Computed values

Al<sub>3</sub>LiNa<sub>6</sub>Ge<sub>2</sub>O<sub>12</sub> (Pc, monoclinic) | r²SCAN | V/N 13 Å³/atom
Hf2ZrTa2Fe2Os5Ir3Al5 (C2) | r²SCAN | bulk modulus K 246 GPa
Ta<sub>3</sub>InS<sub>6</sub> (R32, rhombohedral) | r2SCAN+rVV10 | V/N 21 Å³/atom
W<sub>3</sub>Te<sub>4</sub>Se<sub>2</sub> (C2/c, monoclinic) | HSE06 | computed lowest direct bandgap 1.56 eV | bandgap calculated with spin–orbit coupling (SOC) 1.15 eV
AgTmSe<sub>2</sub> (P2<sub>1</sub>2<sub>1</sub>2<sub>1</sub>, orthorhombic) | HSE06 with spin-orbit coupling where it matters, at 300 K (remark: without spin-orbit coupling) | valence-band DOS effective mass m<sub>d</sub>* from HSE06 0.56 m_e
ZnNdSbO (P4/nmm, tetragonal) | HSE06 (remark: 4f levels left out) | computed energy gap 0.8 eV
Al<sub>15</sub>Hg<sub>2</sub>Ag<sub>15</sub>O<sub>32</sub> (R-3m, rhombohedral) | HSE06 | E<sub>f</sub> -1.9 eV/atom
Ru<sub>6</sub>Dy<sub>4</sub>La<sub>4</sub>Ba (P4/mmm, tetragonal) | r²SCAN | V/N 28 Å³/atom
Sc<sub>2</sub>La<sub>2</sub>BaSi<sub>2</sub>S (P4/nmm, tetragonal) | r²SCAN | E<sub>f</sub> -1.1 eV/atom
ordered Hg<sub>0.5</sub>Cd<sub>0.5</sub>F<sub>2</sub> (P4/mmm, tetragonal) | r²SCAN | high-frequency dielectric constant ε<sub>∞</sub> (r2SCAN) 2.99
HfMnN (P2<sub>1</sub>/m, monoclinic) | r²SCAN | V/N 13 Å³/atom
Cd2GeI6 (P-3m1) | r2SCAN+D4 | net magnetization 0.0 μB per atom
VMg<sub>7</sub>O<sub>8</sub> (Fm-3m, cubic) | r²SCAN | maximum atomic magnetic moment μ<sub>max</sub> 2.21 μ_B | saturation magnetization 0.00 T | energy gain of the FM state over the most stable alternative spin configuration -4 meV per magnetic atom
W<sub>8</sub>SnSr<sub>15</sub>O<sub>40</sub> (P1, triclinic), carriers: both | HSE06 | HSE06 hole effective mass along the lightest direction 21.08 m_e | assured HSE06 hole DOS effective mass 7.19 m_e | N<sub>v</sub>*K* for holes (HSE06) 0.2 | assured HSE06 complexity factor for holes 0.2 | smallest HSE06-calculated vertical energy distance from the hole band to the next band near the VB edge 1.27 eV
ZnBeSe2 (P-4m2) | r2SCAN+rVV10 | calculated density 4.91 g/cm^3 | decomposition energy (negative if stable) 26 meV per atom | cohesive energy 3.60 eV/atom
HgCa<sub>8</sub>Ge<sub>15</sub>O<sub>40</sub> (Cm, monoclinic) | HSEsol | V/N 11 Å³/atom
Al<sub>3</sub>CuSi<sub>2</sub>O<sub>10</sub> (Pca2<sub>1</sub>, orthorhombic), NSP calculation | r²SCAN | V/N 11 Å³/atom
Al<sub>7</sub>LiAs<sub>6</sub>S<sub>2</sub> (P-4m2, tetragonal) | r2SCAN+rVV10 | E<sub>f</sub> -0.8 eV/atom
V<sub>3</sub>MgSr<sub>4</sub>O<sub>13</sub> (P2<sub>1</sub>/m, monoclinic) | r2SCAN+U | calculated density 3.95 g/cm^3 | decomposition energy (negative if stable) 83 meV per atom
Al<sub>2</sub>CdGeAs<sub>4</sub> (I-4, tetragonal) | a fit to the RPA's screening (on r2SCAN's bands) | inverse screening length 1.18 Å⁻¹
MnAg<sub>2</sub>Na<sub>4</sub>Cl<sub>8</sub> (C2/m, monoclinic) | r2SCAN+rVV10 (remark: the magnetic order is undecided) | net magnetization 0.0 μB per atom
InIrRuHf (100) (P4<sub>2</sub>/mmc, tetragonal) | r²SCAN | E<sub>surf</sub> 2.1 J m-2
InZn<sub>2</sub>Cu<sub>4</sub>O<sub>8</sub> (I4/mmm, tetragonal) | r²SCAN | E<sub>f</sub> -1.0 eV/atom
SrLaAlSiO6 (F-43m, cubic) | r²SCAN | V/N 10 Å³/atom
TaFeBa<sub>2</sub>O<sub>6</sub> (Fm-3m, cubic) | HSE06 | E<sub>f</sub> -2.8 eV/atom
CdAgAsS<sub>3</sub> (P4<sub>3</sub>22, tetragonal) | r²SCAN | net magnetization 0.0 μB per atom
BiPbTi<sub>2</sub> (C2, monoclinic) | r²SCAN | net magnetization 0.0 μB per atom
RbCuBeTe2 (Cmme) | r2SCAN+rVV10 | V/N 26 Å³/atom
V<sub>2</sub>Cu<sub>2</sub>O<sub>7</sub> (P-1, triclinic) | r2SCAN+U+rVV10 | V/N 13 Å³/atom [experimental value: volume = 12.24 Å³/atom (diffraction)]
TaScN<sub>2</sub> (20-21) (P6<sub>3</sub>/mmc, hexagonal) | r²SCAN | E<sub>surf</sub> 2.5 J m-2
Sn<sub>2</sub>Ca<sub>3</sub>O<sub>7</sub> (110) (Cmc2<sub>1</sub>, orthorhombic) | r²SCAN | E<sub>surf</sub> 1.3 J m-2
Zr<sub>2</sub>Ac<sub>2</sub>O<sub>7</sub> (Imma, orthorhombic) | HSE06 | E<sub>f</sub> -3.6 eV/atom